Calculated properties

When ZrSeTe [I212121] (+1% uniaxial strain along [010]) is calculated with HSE06, the lattice parameter along the a axis is 6.394 Å, the cell parameter along the b axis is 6.485 Å, the c-axis lattice parameter is 11.29 Å, the ρ is 4.226 g/cm^3, the avg. NN distance rNN is 2.603 Å and the minimum distance from Se to its nearest neighbors is 2.530 Å.

We ran HSE06 on monoclinic KBiSSe [P2/m] and found that its energy difference ΔE with respect to the R3m arrangement having 33% dissimilar-atom pairs is 7.724 meV atom⁻¹.

When Ta2ZnC [R-3m] (on the lattice of Mo2ZnC) is calculated with r2SCAN, the second-order elastic constant C13 is 172.8 GPa, the second-order elastic constant C33 is 373.9 GPa, the second-order elastic constant C44 is 145.5 GPa, the ν_VRH is 0.301, the longitudinal sound velocity vl (polycrystalline) is 5.548 km s⁻¹ and the polycrystalline shear wave velocity is 2.961 km s⁻¹.

When orthorhombic BaFePtP2 [F222] (-1.5% axial strain in the [110] direction) is calculated with TM, the net spin moment is 0.00 Bohr magnetons per atom.

We ran PBEsol on tetragonal YOF (yttrium oxyfluoride) [P4/nmm] and found that its mean atomic volume is 11.4 Å³ per atom. As measured, YOF (R-3m) has a volume of 13.10 Å³/atom (diffraction).

When trigonal Fe3Ni2 [P-3m1] (fixed Al3Ni2 cell) is calculated with r2SCAN, the avg. NN distance rNN is 2.404 Å and the mean first-shell distance ⟨R⟩ for the Fe site is 2.606 Å.

When tetragonal NiPd5Cd2 [I4/mmm] is calculated with WC, the net spin moment is 0.14 Bohr magnetons per atom.

We ran r2SCAN on tetragonal FeSn4 [P4/mcc] ((001)-plane biaxial strain: +1.5%) (remark: doubtful) and found that its calculated band-gap energy is 0.00 eV.

When orthorhombic KTl3I4 [Cmmm] is calculated with LDA, the ΘD (elastic) is 112.9 K.

We ran PET-OMat-S (machine-learned potential) on tetragonal InGa2Al2P5 [I-4m2] ((001)-plane biaxial strain: -1.5%) and found that its E_strain is 3.737 meV atom⁻¹ and its half-trace of the in-plane stress tensor (compression negative) is -1.854 GPa.

When orthorhombic BaSr3O8 [Fmmm] is calculated with G0W0+BSE, the lowest direct exciton binding energy is 1.904 eV and the refractive index at 589 nm including excitonic effects is 1.721.

When beta-magnesium pyrophosphate [C2/m] is calculated with HSE06, the calculated band-gap energy is 7.56 eV.

We ran RPA@r2SCAN on WCo2Cu [I4/mmm] (remark: doubtful: it includes the strain energy of another functional's geometry) and found that its E_form is 0.15 eV atom⁻¹.

When tetragonal ZnSnSeTe [I-4m2] is calculated with MACE-MPA-0 (machine-learned potential), the lowest q = 0 optical phonon frequency ν_opt (minus sign if imaginary) is -90.65 cm^-1.

We ran PBEsol on trigonal MgZn2Se3 [P-3m1] and found that its E_form is -0.68 eV atom⁻¹.

When Mn2CrSe4 [P-42m] is calculated with rev-vdW-DF2+SOC (remark: doubtful: the run may have ended in a false, metastable or unconverged electronic or spin state), the density of states N(E) averaged over approximately EF ± 0.2 eV is 1.121 states/eV per atom, the maximum site-projected spin moment is 3.539 μ_B and the magnitude of the largest atomic orbital magnetic moment is 0.036 μ_B.

We ran r2SCAN on orthorhombic NbW2Ge2Si4 [Fmm2] and found that its lattice parameter along the a axis is 4.631 Å, its cell parameter along the b axis is 8.036 Å, its c-axis lattice parameter is 13.87 Å, its ρ is 9.244 g/cm^3, its avg. NN distance rNN is 2.639 Å and its minimum distance from Si to its nearest neighbors is 2.620 Å.

When MoRu3Si2 [P4/mmm] is calculated with PBEsol+SOC, the density of states N(E) averaged over approximately EF ± 0.2 eV is 0.435 states/eV per atom.

When monoclinic Cd2HgMg2S4Se [C2] (ordering with C2 symmetry, 50% of pairs unlike) is calculated with r2SCAN, the mean atomic volume is 20.2 Å³ per atom.

When TiCu5 [F-43m] (+0.5% uniaxial strain along [110]) is calculated with BEEF-vdW, the density of states N(E) averaged over approximately EF ± 0.2 eV is 0.713 states/eV per atom, the E_strain is 0.142 meV atom⁻¹ and the σ (uniaxial, tension positive) is 0.784 GPa.

We ran r2SCAN on orthorhombic Mo2Ir [Cmcm] and found that its density of states N(E) averaged over approximately EF ± 0.2 eV is 0.826 states/eV per atom.

We ran r2SCAN on Y2SiCrO8 [I-4] (at 4 GPa) and found that its lattice parameter along the a axis is 4.919 Å, its c-axis lattice parameter is 11.02 Å, its ρ is 4.809 g/cm^3, its avg. NN distance rNN is 1.768 Å, its minimum distance from Si to its nearest neighbors is 1.650 Å and its longest Si–neighbour distance in the first coordination sphere is 1.650 Å.

When tetragonal YIn2AlN4 [I4/mmm] is calculated with PBEsol, the mean atomic volume is 12.1 Å³ per atom.

When tetragonal Ra2SH2 [I4/mmm] is calculated with LAK, the calculated Eg^dir is 2.850 eV.

We ran OFR2 on rhombohedral H4GeNBr3 [R3] (fixed H4GeNCl3 cell) and found that its calculated band-gap energy is 1.69 eV.

When monoclinic TaNb4Ru5 [P2/m] (+0.8% axial strain in the [001] direction) is calculated with PBEsol, the density of states N(E) averaged over approximately EF ± 0.2 eV is 0.659 states/eV per atom and the σ (uniaxial, tension positive) is 1.984 GPa.

When triclinic C6H28N6S6Pb2 [P-1] is calculated with PBEsol, the lowest q = 0 optical phonon frequency ν_opt (minus sign if imaginary) is 27.24 cm^-1, the average electronic part of the relative permittivity is 3.782 and the orientationally averaged refractive index in the long-wavelength limit is 1.945.

When orthorhombic InPtSi [Pnma] is calculated with MS2, the density of states N(E) averaged over approximately EF ± 0.4 eV is 0.307 states/eV per atom.

We ran RPA@r2SCAN on orthorhombic Sc5Ga3N8 [Cmmm] and found that its E_form is -1.32 eV atom⁻¹.

We ran HSE06 on orthorhombic NiSeO3 (nickel selenite) [Pnma] ((001)-plane biaxial strain: -1.5%) (remark: not the ground state) and found that its electron band mass is 1.24 m₀.

We ran vdW-DF2 on rhombohedral Cu2MoCl6 [R3] and found that its density of states N(E) averaged over approximately EF ± 0.2 eV is 0.522 states/eV per atom, its spin polarization P close to the Fermi level is 100 % and its maximum site-projected spin moment is 1.793 μ_B.

We ran LDA on rhombohedral Co4Ga3Ge [R3] and found that its density of states N(E) averaged over approximately EF ± 0.2 eV is 0.950 states/eV per atom and its maximum site-projected spin moment is 0.000 μ_B.